| compound | symmetry | case | expt. | theory | result |
|---|---|---|---|---|---|
| monoclinic PZT 75/25 | Pm | - | - | DFT-r2SCAN | bulk modulus 126 GPa |
| orthorhombic Pt$_{2}$W | Cmcm | (0 0 1) surface plane | - | DFT-r2SCAN | surface energy 2.09 J/m2 |
| ThPd6Sn | Fm-3m | (110) surface | - | DFT-r2SCAN | surface energy 1.41 J/m2 |
| Fe5Co4Ge | Cmmm | (131) surface | - | DFT-r2SCAN | work function 4.28 eV |
| Ga2ZrO5 | Cmcm | - | - | DFT-HSE06 | theoretical least direct gap 5.37 eV |
| monoclinic SnSi$_{9}$ | C2/m | - | - | DFT-r2SCAN | volume 21.4 Å³/atom |
| rhombohedral Be$_{17}$Lu$_{2}$ | R-3m | - | - | DFT-r2SCAN | shear modulus 132 GPa; Young's modulus 285 GPa |
| tetragonal AlPt$_{5}$Si | P4/mmm | - | - | DFT-r2SCAN | shear modulus 92 GPa; Young's modulus 245 GPa |
| hexagonal Ga$_{2}$Y | P6/mmm | - | formation enthalpy -204 kJ/mol (give or take 0.024, by direct synthesis calorimetry) | DFT-r2SCAN | formation energy -0.77 eV/atom |
| tetragonal TaCsN$_{2}$ | I-42d | - | TaCsN2 (Fd-3m): band gap 2.2 eV (powder, diffuse reflectance) | DFT-HSE06 | theoretical band gap 3.24 eV |
| orthorhombic SnPtCa | Pnma | - | - | DFT-r2SCAN | volume 22.4 Å³/atom |
| orthorhombic TaMnN$_{2}$ | Cmcm | - | - | r2SCAN+rVV10 | largest atomic moment 3.33 μB; magnetisation 0.00 T; size of the spin polarisation at Fermi level 0.00 %; lead of parallel spins over the best other order -9 meV per magnetic atom |
| rhombohedral BiAlO3 | R3c | - | - | r2SCAN+rVV10 | shear modulus 79 GPa; Young's modulus 200 GPa |
| Zr3N2 | Fddd | - | - | DFT-r2SCAN | volume 14.6 Å³/atom |
| tetragonal thallium fluoride | P4/nmm | - | - | DFT-r2SCAN | magnetic moment 0.00 μB/atom |
| Ag2GeTeO6 | R3 | - | - | r2SCAN+rVV10 | density 6.70 g/cm³; energy above competing phases 1 meV/atom; cohesive energy 4.08 eV/atom |